## SiGe in Imm2, +1.6% uniaxial strain along [100]
DFT (PBEsol) results
first-shell Ge bond distance (max.): 2.450 Å
average lateral strain: -0.329 %

## VMn₃O₈ in #166, under uniaxial strain of +1.5% in the [112̄0] direction
DFT-LDA results
remark: doubtful: the average over energy may be far from the value at the Fermi level itself, and can even change the other way
spin polarisation near the Fermi level: 8.94 %

## wüstite (FeO), +1% biaxial strain parallel to (001)
DFT-LDA results
atomic volume: 9.2 Å^3/atom
measured: unstrained FeO (Fm-3m): volume = 10.12 Å³/atom (298 K, diffraction)

## SrCaMg4Sb4 in P2/m
PBEsol+U results
conduction-band effective mass: 0.29 m_e

## AlVO₂Se₂ in #187, at a pressure of 2 GPa
DFT-LDA results
theoretical bandgap energy: 0.00 eV

## Ba₂BiVO₆ in #123
DFT (r2SCAN) results
net magnetization: 0.08 μ_B/atom

## ZnB₄Sn in #47, at a pressure of 16 GPa
rev-vdW-DF2 results
electronic density of states near the Fermi level (within about 0.2 eV): 0.193 states/eV per atom

## LaBiS₃ in #156
DFT (PBE) results
remark: without LO-TO splitting
maximum zone-center phonon frequency (no LO-TO splitting): 248 1/cm

## CuCrAsCl in #160, using the CuCrAsBr cell parameters
DFT (PBE) results
average nearest-neighbor distance: 2.426 Å
average nearest-neighbor distance at the 6-coordinate Cl site: 2.732 Å

## HfGeO4 in Cmmm
MACE-MPA-0+D3(BJ) (machine-learned potential) results
remark: without LO-TO splitting
maximum zone-center phonon frequency (no LO-TO splitting): 781 1/cm

## NbMoN₂ in #166
PET-OMAD-S (machine-learned potential) results
remark: doubtful: it relaxed to a cell whose proportions differ from the given one's by over 8%
lowest q = 0 optical phonon frequency ν_opt (minus sign if imaginary): -246.3 1/cm

## WSiC₂ in #160
RPBE results
heat of formation: 0.26 eV atom⁻¹